Computed values

When the neutral Cl_{i} defect in trigonal InBaLiCl6 (P312) (27-atom cell) is calculated with HSE, the calculated widest DOS gap near the Fermi level E_F is 2.226 eV, the calculated occupied-unoccupied gap is 2.129 eV, the total magnetic moment per cell is 1 μB and the maximum local spin moment is 0.561 μB. When the W_{Ge} defect in tetragonal Zr3GeO8 (I-42m) (1 in 4) is calculated with HSE, the calculated widest DOS gap near the Fermi level E_F is 2.821 eV, the calculated occupied-unoccupied gap is 2.316 eV, the total magnetic moment per cell is 2 μB and the maximum local spin moment is 1.024 μB. We ran HSE on the neutral V_{As} defect (site 2 of 3) in monoclinic AlGa2As3 (Cc) (48-atom cell) and found that its calculated widest DOS gap near the Fermi level E_F is 0.711 eV and its calculated occupied-unoccupied gap is 0.000 eV. When the As_{Se} defect in orthorhombic SnCdCu2S2Se2 (Fmm2) (1 in 8) is calculated with HSE, the calculated widest DOS gap near the Fermi level E_F is 0.529 eV and the calculated occupied-unoccupied gap is 0.000 eV. We ran HSE on the neutral V_{Cd} defect (site 4 of 6) in trigonal Cd6STe5 (P3m1) (36-atom cell) and found that its calculated widest DOS gap near the Fermi level E_F is 0.729 eV, its calculated occupied-unoccupied gap is 0.000 eV and its maximum local spin moment is 0.127 μB. We ran HSE on Sc substituting for Ca in CaGeO3 perovskite (Pnma) (1 in 8) and found that its calculated widest DOS gap near the Fermi level E_F is 3.729 eV and its calculated occupied-unoccupied gap is 0.000 eV. We ran r2SCAN+rVV10 on rhombohedral AlIn4N5 (R3m) and found that its calculated widest DOS gap near the Fermi level E_F is 0.278 eV and its calculated occupied-unoccupied gap is 0.278 eV. When the Sb_{Te} defect (site 6 of 6) in triclinic Zn2Cd5STe6 (P1) (1 in 12) is calculated with HSE, the calculated widest DOS gap near the Fermi level E_F is 1.347 eV and the calculated occupied-unoccupied gap is 0.000 eV. When cubic perovskite TiSrO3 is calculated with GW (G₀W₀@HSE06), the calculated widest DOS gap near the Fermi level E_F is 3.234 eV and the calculated occupied-unoccupied gap is 3.234 eV. In the lab, TiSrO3 (Pm-3m) shows a band gap of 3.25 eV (cubic perovskite). When the neutral O_{i} defect in trigonal GaNbF6 (P312) (24-atom cell) is calculated with HSE, the calculated widest DOS gap near the Fermi level E_F is 3.589 eV and the calculated occupied-unoccupied gap is 3.589 eV. When the neutral Se_{i} defect in rhombohedral TlYSeTe (R3m) (28-atom cell) is calculated with r²SCAN, the calculated widest DOS gap near the Fermi level E_F is 1.272 eV and the calculated occupied-unoccupied gap is 1.272 eV. We ran DD-RSH-CAM on the neutral S_{i} defect in cubic MgS (F-43m) (54-atom cell) and found that its calculated widest DOS gap near the Fermi level E_F is 4.759 eV and its calculated occupied-unoccupied gap is 4.759 eV. When Na2AgTlF6 (R3) is calculated with HSE, the calculated widest DOS gap near the Fermi level E_F is 3.056 eV and the calculated occupied-unoccupied gap is 3.056 eV. We ran sX-LDA on the Pt_{Cu} defect in orthorhombic CuSiO3 (Pmma) (1 in 6) (remark: not the ground state; doubtful) and found that its calculated widest DOS gap near the Fermi level E_F is 4.464 eV. Experimentally, undoped CuSiO3 (dehydrated dioptase, R-3) has a band gap of 3.52 eV (powder, 300 K, UV-VIS reflectance). We ran r2SCANh on the Al_{Ge} defect in tetragonal MgLi2GeS4 (I-4) (1 in 5) and found that its calculated widest DOS gap near the Fermi level E_F is 3.726 eV, its calculated occupied-unoccupied gap is 0.000 eV, its total magnetic moment per cell is 1 μB and its maximum local spin moment is 0.122 μB. When the neutral V_{O} defect (site 4 of 4) in orthorhombic MgSiO3 (Imm2) (30-atom cell) is calculated with DD-RSH-CAM, the calculated widest DOS gap near the Fermi level E_F is 5.981 eV and the calculated occupied-unoccupied gap is 5.981 eV. Measurements on undoped MgSiO3 (enstatite, Pbca) find a band gap of 8.8 eV (300 K, normal-incidence specular reflectance). We ran HSE on the neutral V_{Tl} defect (site 2 of 2) in monoclinic BiTl2AsTe4 (P2/m) (32-atom cell) and found that its calculated widest DOS gap near the Fermi level E_F is 0.588 eV and its calculated occupied-unoccupied gap is 0.000 eV. We ran PBE0 on monoclinic HgAg4Ge2S7 (Cc) and found that its calculated widest DOS gap near the Fermi level E_F is 2.329 eV and its calculated occupied-unoccupied gap is 2.329 eV. We ran HSE on the Mg_{Ca} defect in scheelite WCaO4 (10% Mg) and found that its calculated widest DOS gap near the Fermi level E_F is 5.715 eV and its calculated occupied-unoccupied gap is 5.715 eV. When monoclinic ZrGe2O6 (C2/c) is calculated with HSE, the calculated widest DOS gap near the Fermi level E_F is 6.051 eV and the calculated occupied-unoccupied gap is 6.051 eV. When monoclinic Ta2Zn3O8 (C2/c) is calculated with HSEsol+SOC, the calculated widest DOS gap near the Fermi level E_F is 5.353 eV and the calculated occupied-unoccupied gap is 5.353 eV. As measured, it has a band gap of 4.5 eV (powder, UV-Vis diffuse reflectance). When the Ti_{Y} defect in monoclinic InSc2YN4 (C2/m) (1 in 4) is calculated with HSE, the calculated widest DOS gap near the Fermi level E_F is 1.607 eV and the calculated occupied-unoccupied gap is 0.000 eV. When the Ni_{Ge} defect in hexagonal GeO2 (11.1% Ni) is calculated with PBEsol+U (remark: doubtful), the calculated widest DOS gap near the Fermi level E_F is 1.139 eV. In the lab, undoped GeO2 (hexagonal, quartz type, P3121) shows a band gap of 6.6 eV. We ran EV93 on the neutral V_{Cd} defect (site 1 of 2) in monoclinic Zn3Cd2MgTe6 (Cm) (36-atom cell) (remark: doubtful: the moment doesn't fit the electron count, so bands are partly filled on this k-mesh) and found that its calculated widest DOS gap near the Fermi level E_F is 1.432 eV and its calculated occupied-unoccupied gap is 0.000 eV.